DFT results

Formula & Symmetry & System & measured & Theory & Result \\
\hline
Sn$_{2}$GeSiO$_{8}$ & Pmmm, orthorhombic & under biaxial strain of +1% in the (100) plane & - & DFT-r2SCAN & unit-cell parameter a 2.981 Å; unit cell dimension b 6.515 Å; cell length c 6.539 Å; calculated density 6.096 g/cm³; mean nearest-neighbor separation 1.925 Å; shortest Si–neighbor distance in the first coordination shell 1.872 Å \\
Hg3Bi2S2Cl8 & C2/m & - & a = 12.938, b = 7.383, c = 9.261 Å (on the paper's own axes); Hg3Bi2S2Cl8 (monoclinic): density = 5.744 g/cm³ (calculated from X-ray cell) & r2SCAN+D3(BJ) & unit-cell parameter a 13.03 Å; unit cell dimension b 7.426 Å; cell length c 9.291 Å; calculated density 5.681 g/cm³; mean nearest-neighbor separation 2.588 Å; β (conventional cell) 117.2 ° \\
VPtS$_{4}$ & P2/m, monoclinic & external pressure of 2 GPa & - & PBE+D3(BJ) & unit-cell parameter a 4.990 Å; unit cell dimension b 3.383 Å; cell length c 5.948 Å; calculated density 6.189 g/cm³; mean nearest-neighbor separation 2.363 Å; shortest Pt–neighbor distance in the first coordination shell 2.375 Å \\
TiIrSi$_{2}$ & P2$_{1}$/m, monoclinic & - & - & DFT-PBEsol & unit-cell parameter a 4.643 Å; unit cell dimension b 3.992 Å; cell length c 6.105 Å; calculated density 8.816 g/cm³; mean nearest-neighbor separation 2.426 Å; β (conventional cell) 99.48 ° \\
ordered Hg$_{0.5}$Zn$_{0.5}$S & P4/mmm, tetragonal & - & - & DFT-PBEsol & unit-cell parameter a 3.737 Å; cell length c 5.255 Å; calculated density 7.469 g/cm³; mean nearest-neighbor separation 2.627 Å \\
beta-Ta & P4$_{2}$/mnm, tetragonal & - & a = 10.194, c = 5.313 Å (tetragonal beta-uranium type, X-ray diffraction), density = 16.326 g/cm³ (β) & DFT-PBE & unit-cell parameter a 10.24 Å; cell length c 5.337 Å; calculated density 16.09 g/cm³; mean nearest-neighbor separation 2.735 Å; shortest Ta–neighbor distance in the first coordination shell 2.662 Å; distance from tantalum to the furthest atom in its first coordination sphere 3.375 Å \\
In$_{2}$AlN$_{3}$ & P$\bar{3}$m1, trigonal & -1.2% uniaxial strain parallel to [11$\bar{2}$0] & - & DFT-PBEsol & unit-cell parameter a 3.149 Å; cell length c 15.62 Å; calculated density 7.457 g/cm³; mean nearest-neighbor separation 2.202 Å; shortest N–neighbor distance in the first coordination shell 2.101 Å; distance from nitrogen to the furthest atom in its first coordination sphere 2.319 Å \\
Si$_{3}$CGe$_{2}$ & P3m1, trigonal & under biaxial strain of +1.5% in the (0001) plane & - & DFT-PBEsol & unit-cell parameter a 3.697 Å; cell length c 9.060 Å; calculated density 3.740 g/cm³; mean nearest-neighbor separation 2.164 Å; shortest C–neighbor distance in the first coordination shell 1.903 Å; distance from carbon to the furthest atom in its first coordination sphere 1.903 Å \\
In$_{2}$GaAlO$_{6}$ & P$\bar{6}$m2, hexagonal & external pressure of 4 GPa & - & DFT (LDA) & unit-cell parameter a 3.240 Å; cell length c 11.78 Å; calculated density 6.548 g/cm³; mean nearest-neighbor separation 1.931 Å; shortest Ga–neighbor distance in the first coordination shell 1.870 Å; distance from gallium to the furthest atom in its first coordination sphere 1.936 Å \\
Sc$_{2}$InN$_{3}$ & I4/mmm, tetragonal & - & - & DFT-PBE & unit-cell parameter a 3.236 Å; cell length c 13.83 Å; calculated density 5.657 g/cm³; mean nearest-neighbor separation 2.238 Å; shortest In–neighbor distance in the first coordination shell 2.288 Å; distance from indium to the furthest atom in its first coordination sphere 2.377 Å \\
Zr4V4W3Re & C2/m & +2% uniaxial strain along [100] & - & DFT-PBE & unit-cell parameter a 9.367 Å; unit cell dimension b 5.268 Å; cell length c 9.093 Å; calculated density 10.29 g/cm³; mean nearest-neighbor separation 2.772 Å; shortest Re–neighbor distance in the first coordination shell 2.612 Å \\
Ge$_{5}$SSe$_{2}$Te$_{2}$ & Cm, monoclinic & - & - & DFT-PBEsol & unit-cell parameter a 7.139 Å; unit cell dimension b 3.999 Å; cell length c 16.33 Å; calculated density 5.805 g/cm³; mean nearest-neighbor separation 2.659 Å; β (conventional cell) 97.32 ° \\
Al$_{2}$NP & P$\bar{4}$m2, tetragonal & under biaxial strain of +0.8% in the (110) plane & - & DFT-PBE & unit-cell parameter a 3.504 Å; cell length c 4.954 Å; calculated density 2.701 g/cm³; mean nearest-neighbor separation 2.081 Å; shortest N–neighbor distance in the first coordination shell 2.005 Å; distance from nitrogen to the furthest atom in its first coordination sphere 2.005 Å \\
ThCoGa$_{4}$ & Cmcm, orthorhombic & -4.5% uniaxial strain parallel to [001] & - & DFT-r2SCAN & unit-cell parameter a 4.224 Å; unit cell dimension b 15.76 Å; cell length c 6.260 Å; calculated density 9.082 g/cm³; mean nearest-neighbor separation 2.531 Å; shortest Ga–neighbor distance in the first coordination shell 2.297 Å \\
Zr$_{4}$InAlN$_{2}$ & P$\bar{6}$m2, hexagonal & under biaxial strain of -1% in the (0001) plane & - & DFT-PBEsol & unit-cell parameter a 3.213 Å; cell length c 14.66 Å; calculated density 6.773 g/cm³; mean nearest-neighbor separation 2.441 Å; shortest Al–neighbor distance in the first coordination shell 2.974 Å; distance from aluminum to the furthest atom in its first coordination sphere 3.213 Å \\
LaYAl2O6 & R32 & +2.4% biaxial strain in the (0001) plane & - & DFT-PBEsol & unit-cell parameter a 5.437 Å; cell length c 12.71 Å; calculated density 5.786 g/cm³; mean nearest-neighbor separation 2.011 Å; shortest Al–neighbor distance in the first coordination shell 1.914 Å; distance from aluminum to the furthest atom in its first coordination sphere 1.941 Å \\
SrFe$_{2}$Ge$_{2}$O$_{8}$ & P$\bar{3}$, trigonal & - & - & PBE+U & unit-cell parameter a 5.505 Å; cell length c 7.994 Å \\
ordered In$_{0.5}$Ga$_{0.5}$N & P3m1, trigonal & under biaxial strain of +1.2% in the (0001) plane & - & DFT-PBEsol & unit-cell parameter a 3.394 Å; cell length c 10.92 Å; calculated density 6.478 g/cm³; mean nearest-neighbor separation 2.017 Å; shortest Ga–neighbor distance in the first coordination shell 1.928 Å; distance from gallium to the furthest atom in its first coordination sphere 2.041 Å \\
NaAgSe & Pnma, orthorhombic & external pressure of 8 GPa & - & DFT-r2SCAN & unit-cell parameter a 6.890 Å; unit cell dimension b 4.092 Å; cell length c 7.939 Å; calculated density 6.227 g/cm³; mean nearest-neighbor separation 2.681 Å; avg. NN distance at the Se site (9 neighbors) 2.792 Å \\
HfMn$_{3}$Fe$_{3}$SiGe$_{5}$ & P2, monoclinic & under biaxial strain of -1.6% in the (100) plane & - & DFT-PBEsol & unit-cell parameter a 4.961 Å; unit cell dimension b 7.832 Å; cell length c 4.881 Å; calculated density 9.024 g/cm³; mean nearest-neighbor separation 2.442 Å; shortest Ge–neighbor distance in the first coordination shell 2.407 Å \\
PtPdSi$_{2}$ & P2$_{1}$/m, monoclinic & - & - & DFT (LDA) & unit-cell parameter a 5.532 Å; unit cell dimension b 3.545 Å; cell length c 5.939 Å; calculated density 10.20 g/cm³; mean nearest-neighbor separation 2.414 Å \\
ordered MoSe$_{0.5}$Te$_{1.5}$ & Pm, monoclinic & under biaxial strain of +1% in the (001) plane & - & r2SCAN+D3(BJ) & unit-cell parameter a 6.306 Å; unit cell dimension b 3.471 Å; cell length c 13.47 Å; calculated density 7.362 g/cm³; mean nearest-neighbor separation 2.673 Å; shortest Mo–neighbor distance in the first coordination shell 2.520 Å \\
PtTe & R$\bar{3}$m, rhombohedral & under biaxial strain of -1% in the (0001) plane & unstrained PtTe (R-3m): a = 3.963, c = 19.98 Å (diffraction) & PBE+D3(BJ) & unit-cell parameter a 3.923 Å; cell length c 19.82 Å; calculated density 12.17 g/cm³; mean nearest-neighbor separation 2.593 Å; shortest Te–neighbor distance in the first coordination shell 2.593 Å; distance from tellurium to the furthest atom in its first coordination sphere 2.593 Å \\
ZrSnS$_{4}$ & P$\bar{4}$m2, tetragonal & - & - & DFT-PBE & unit-cell parameter a 4.392 Å; cell length c 6.848 Å; calculated density 4.251 g/cm³; mean nearest-neighbor separation 2.527 Å \\
Ni2SSe & P-6m2 & at 4.5 GPa & - & DFT-PBEsol & unit-cell parameter a 3.492 Å; cell length c 5.067 Å; calculated density 7.090 g/cm³; mean nearest-neighbor separation 2.368 Å; shortest Se–neighbor distance in the first coordination shell 2.407 Å; distance from selenium to the furthest atom in its first coordination sphere 2.407 Å \\
ordered GaP$_{0.25}$As$_{0.75}$ & P3m1, trigonal & external pressure of 1.5 GPa & - & DFT-PBE & unit-cell parameter a 3.978 Å; cell length c 13.11 Å; calculated density 4.939 g/cm³; mean nearest-neighbor separation 2.429 Å; shortest Ga–neighbor distance in the first coordination shell 2.382 Å; distance from gallium to the furthest atom in its first coordination sphere 2.478 Å \\
Ta3W3N4 & P4mm & +2.25% uniaxial strain along [001] & - & DFT-r2SCAN & unit-cell parameter a 3.016 Å; cell length c 13.02 Å; calculated density 16.13 g/cm³; mean nearest-neighbor separation 2.189 Å; shortest W–neighbor distance in the first coordination shell 2.168 Å; distance from tungsten to the furthest atom in its first coordination sphere 2.333 Å \\
ordered W$_{0.2}$Mo$_{0.8}$ & R$\bar{3}$m, rhombohedral & - & - & DFT-PBEsol & unit-cell parameter a 2.974 Å; cell length c 30.98 Å; calculated density 11.91 g/cm³; mean nearest-neighbor separation 2.681 Å \\
CaMg$_{2}$Bi$_{2}$ & P$\bar{3}$m1, trigonal & -1% uniaxial strain parallel to [1$\bar{1}$00] & unstrained CaMg2Bi2 (Al2CaSi2 type, P-3m1): density = 5.8 g/cm³ (direct density measurement); unstrained CaMg2Bi2 (trigonal CaAl2Si2-type, P-3m1): a = 4.724 Å (300 K, powder XRD) & DFT-PBEsol & unit-cell parameter a 4.703 Å; cell length c 7.610 Å; calculated density 5.734 g/cm³; mean nearest-neighbor separation 2.974 Å; shortest Mg–neighbor distance in the first coordination shell 2.903 Å; distance from magnesium to the furthest atom in its first coordination sphere 2.974 Å \\
ScIn$_{2}$GaO$_{6}$ & R3, rhombohedral & under biaxial strain of +2.4% in the (0001) plane & - & DFT-PBE & unit-cell parameter a 5.510 Å; cell length c 14.11 Å; calculated density 5.913 g/cm³; mean nearest-neighbor separation 2.077 Å; shortest Ga–neighbor distance in the first coordination shell 2.013 Å; distance from gallium to the furthest atom in its first coordination sphere 2.143 Å \\
Ga4Se3S & P3m1 & -1% uniaxial strain along [1-100] & - & PBE+D3(BJ) & unit-cell parameter a 3.712 Å; cell length c 15.79 Å; calculated density 4.799 g/cm³; mean nearest-neighbor separation 2.438 Å; shortest Ga–neighbor distance in the first coordination shell 2.384 Å; distance from gallium to the furthest atom in its first coordination sphere 2.470 Å \\
YZr$_{2}$Co$_{13}$C$_{2}$ & P6/mmm, hexagonal & - & - & DFT-PBE & unit-cell parameter a 4.871 Å; cell length c 10.59 Å \\